Computed values

Compound  Space group  System  experiment  Method  Remark  Volume [Å³/atom]
aluminum nitride (AlN)  -  -  volume 10.43 Å³/atom (diffraction)  PBE+D3(BJ)  -  10.4
MoRu3  Imm2  -0.75% uniaxial strain along [001]  -  PBEsol  -  13.7
ordered Zr$_{0.5}$Ti$_{0.5}$O$_{2}$  Cmmm, no. 65  uniaxial strain ∥ [001]: +0.75%  -  PBE  -  11.9
cubic barium ruthenate  -  -  BaRuO3 (R-3m): volume 13.78 Å³/atom (diffraction)  r²SCAN  doubtful  13.0
Fe$_{5}$Co$_{4}$Pt$_{2}$Ni$_{3}$  P4mm, no. 99  uniaxial strain ∥ [001]: +1.5%  -  SevenNet-l3i5 (machine-learned potential)  doubtful: it relaxed to a cell whose proportions differ from the given one's by over 8%  11.9
4H-silicon carbide  -  -  SiC (R3m): volume 10.33 Å³/atom (diffraction)  PBEsol+D3(BJ)  -  10.3
TiNbGa$_{2}$  Pmmm, no. 47  biaxially strained by -1.5% in the (001) plane  -  SCAN  -  15.4
hexagonal-diamond germanium  P6$_{3}$/mmc, no. 194  -  Ge (Fd-3m): volume 22.63 Å³/atom (298 K, diffraction)  PW91  -  24.1
CuAlTi$_{2}$O$_{6}$  R3, no. 146  -  -  r²SCAN+D3(BJ)  -  9.7
NaLaZn$_{2}$Cd$_{2}$P$_{4}$  Pm, no. 6  -  -  PBEsol  -  20.8
CsGeI$_{2}$Br  Pmmm, no. 47  uniaxial strain ∥ [100]: -1%  -  PBEsol  -  37.2
PbGe$_{3}$Si$_{2}$N$_{8}$  Pm, no. 6  uniaxial strain ∥ [010]: -2.4%  -  PET-MAD-S 1.6 (machine-learned potential)  -  12.3
FeCo2Te4  C2/m  at 2.5 GPa  -  r²SCAN+rVV10  doubtful  19.7
HfTa$_{4}$NbC$_{6}$  P3m1, no. 156  -  -  r²SCAN  -  11.4
PdSe  Fm-3m  -  PdSe (P42/mbc): volume 19.50 Å³/atom (153 K, diffraction)  PBE  -  18.8
Cd$_{3}$Cu$_{3}$S$_{5}$Se  Cm, no. 8  -  -  PET-OMat-S (machine-learned potential)  -  22.1